DFT results

Crystal; Symmetry; Case; experimental value; Functional; Volume [Å³/atom]
Ba2PbGeO6; P4/mmm; -; -; DFT-LDA; 13.9
Mn5CoNi; R3m; +2% biaxial strain in the (0001) plane; -; GGA-PBEsol; 10.6
Y2Co5As2; P4/mmm; -; -; GGA-PBEsol; 14.5
C3H5NTe2; P-1; -; -; DFT-LDA; 13.5
rock-salt InN; Fm-3m; -; InN (P63mc): volume 15.39 Å³/atom (diffraction); GFN1-xTB (tight binding); 14.4
RuCu3Al4; P4/mmm; -; -; HSE12s; 13.2
LiLu2NbO6; P21/c; -1.6% biaxial strain in the (010) plane; -; r²SCAN+SOC; 11.3
La4PdO7; C2/m; -; volume 15.51 Å³/atom (diffraction); r2SCAN meta-GGA; 15.4
AgCuAu2Sn2; Immm; -2% uniaxial strain along [100]; -; GGA-PBEsol; 18.7
Au3In4Sn; P4mm; -; -; GGA-PBEsol; 21.7
ordered AuGaSe1.5S0.5; Fmm2; -; -; r2SCAN meta-GGA; 32.3
TiW4; I4/m; -; -; r2SCAN meta-GGA; 15.8
Ta4N5; I4/m; -4.5% uniaxial strain along [100]; -; GGA-PBEsol; 10.7
UAsS; P4/nmm; -; volume 20.18 Å³/atom (diffraction); r2SCAN meta-GGA; 21.3
Ni3Sn; Fm-3m; at 16 GPa; Ni3Sn (Fm-3m) at ambient pressure: volume 13.37 Å³/atom (diffraction); optB88-vdW; 12.0
Lu3O4Br; P4/mmm; -; -; MACE-MPA-0 (machine-learned potential); 16.0
γ-Ba4Ta2O9; P6_3/m; ε_[1-100] = -1.2%, uniaxial; unstrained Ba4Ta2O9 (P63/m): volume 17.83 Å³/atom (diffraction); r2SCAN meta-GGA; 17.7
CsCaSbCl6; P312; +0.5% (0001) biaxial strain; -; MACE-MPA-0 (machine-learned potential); 39.7
TiNi3; Pmmn; -; TiNi3 (P63/mmc): volume 11.67 Å³/atom (diffraction); SevenNet-l3i5 (machine-learned potential); 11.7
ScTaCo; P4/nbm; -; -; MACE-MPA-0 (machine-learned potential); 16.7
Cu4Cd2HfSnS8; Amm2; +1.6% uniaxial strain along [100]; -; r2SCAN meta-GGA; 21.2
TiBi2FeO6; R3; -; -; HSE06 hybrid DFT; 12.9
Ge5SnSe4Te2; Pmm2; -; -; GGA-PBEsol; 23.6
ordered Cd0.25Hg0.75Te; R3m; -; -; LAK; 37.9
palladium diselenide; Pnnm; -; PdSe2 (Pbca): volume 21.20 Å³/atom (diffraction); rMS-RPBEl; 20.7
BeHgZn2S3Se; Cm; -; -; HSE06 hybrid DFT; 20.6
YZrNO2; I2_12_12_1; -; -; HSE06 hybrid DFT; 13.2
Mg2PbF6; P-31m; -; -; PET-MAD-S 1.6 (machine-learned potential); 14.0
Cd7Se6Te; C2/m; -; -; GGA-PBEsol; 23.1
ZnAl2GeN4; I-42m; -; -; HSE06 hybrid DFT; 10.8
V4CoNi3Si4; Pmm2; under 2 GPa pressure; -; SevenNet-0 (machine-learned potential); 13.6
Ag7Ga; Fmmm; -; -; rMS-RPBEl; 17.0